PBEsol+D3(BJ) predicts that monoclinic GeSnO4 in C2, monoclinic has a calculated band gap of 2.62 eV.
DD-RSH-CAM predicts that triclinic PtSCl2 in P-1, triclinic (+1.2% biaxial strain in the (100) plane) has a calculated band gap of 3.51 eV.
MS-B86bl gives rhombohedral Bi3Se4 in R-3m, rhombohedral (at 1.5 GPa) a calculated band gap of 0.00 eV.
TPSSh predicts that monoclinic C2H4N4 in Cc, monoclinic has a calculated band gap of 6.16 eV.
SCAN gives cubic CrAlF6 in Fm-3m, cubic (on the lattice of MoAlF6) a calculated band gap of 2.84 eV.
Experimentally, N2 (Pa-3) has an optical gap of 8.5 eV (film, 6 K, VUV absorption). GW (G0W0@HSE06) gives N in Cmcm (at 3 GPa) a calculated band gap of 12.81 eV.
DFT-HSE06 predicts that tetragonal LiAgAlInS4 in I-4, tetragonal (+1.5% shear strain between [001] and [100]) has a calculated band gap of 3.01 eV.
DFT-r2SCAN predicts that tetragonal Fe2PtNi3 in P4/mmm, tetragonal (-0.8% biaxial strain in the (001) plane) has a calculated band gap of 0.00 eV.
DFT-HSE06 predicts that CsPbBr3 in Cmcm (+2% uniaxial strain along [100]) has a calculated band gap of 3.56 eV.
TPSSh gives orthorhombic BaSr3SeTe3 in Amm2, orthorhombic a calculated band gap of 2.34 eV.
LDA+U predicts that monoclinic FeOI in P2/c, monoclinic has a calculated band gap of 0.50 eV.
DFT-HSE06 gives cubic ErNiAs in F-43m, cubic (remark: doubtful) a calculated band gap of 0.59 eV.
GW (G0W0@r²SCAN) predicts that monoclinic BaSrLaNbO6 in Cm, monoclinic has a calculated band gap of 4.83 eV.
Experimentally, Mg2SiO4 (forsterite, Pnma) has a band gap of 8.8 eV. DFT-HSE06 gives monoclinic Mg2SiO4 in C2/m, monoclinic a calculated band gap of 6.13 eV.
DFT-HSE06 predicts that Hf7AlC2N2 in Pmm2 (-1.5% biaxial strain in the (001) plane) has a calculated band gap of 0.00 eV.
r²SCAN+SOC gives Cu2SiTe3 in Imm2 a calculated band gap of 0.00 eV.
PBEsol+DMFT predicts that V5CrFe4 in P4/mmm has a calculated band gap of 0.00 eV.
DFT-HSE06 predicts that rhombohedral Cd2Zn3S2Te3 in R3m, rhombohedral has a calculated band gap of 0.98 eV.
SCAN+rVV10 predicts that orthorhombic Ga3N2P in Cmc21, orthorhombic has a calculated band gap of 2.14 eV.
DFT-HSE06 gives monoclinic HfWO5 in C2/m, monoclinic (Cm order with 71% unlike pairs) a calculated band gap of 3.29 eV.
DFT-HSE06 predicts that In2Al6As6BiSb in Cm (+1.5% shear strain between [100] and [010]) has a calculated band gap of 0.76 eV.
When TiCo (Pm-3m) is measured, the band gap is 0 eV (a metal, no gap). DFT-HSE06 gives orthorhombic TiCo in Pnma, orthorhombic a calculated band gap of 0.00 eV.
Experiment gives unstrained AgCd (Pm-3m) a band gap of 0 eV (metallic, no gap). SCAN predicts that B2 AgCd (+0.75% biaxial strain in the (001) plane) has a calculated band gap of 0.00 eV.
DFT-HSE06 gives tetragonal HfFeBC in P4/nmm, tetragonal (+4.5% biaxial strain in the (001) plane) (remark: not the ground state) a calculated band gap of 0.00 eV.